Computed values

| Formula | Symmetry | Method | Remark | Volume per atom [A^3/atom] | lab value |
|---|---|---|---|---|---|
| GeSiTi | Imm2, no. 44 | MACE-MPA-0 (machine-learned potential) | doubtful: it relaxed to a cell whose proportions differ from the given one's by over 8% | 15.3 | - |
| ordered InP0.8As0.2 | Imm2, no. 44 | SevenNet-0 (machine-learned potential) | - | 26.9 | - |
| ordered CdTe0.75S0.25 | P-43m, no. 215 | LDA | - | 30.7 | - |
| thallium indium disulfide | I222, no. 23 | PET-OMat-S (machine-learned potential) | - | 27.0 | TlInS2 (P63/mmc): volume = 23.43 Å³/atom (diffraction) |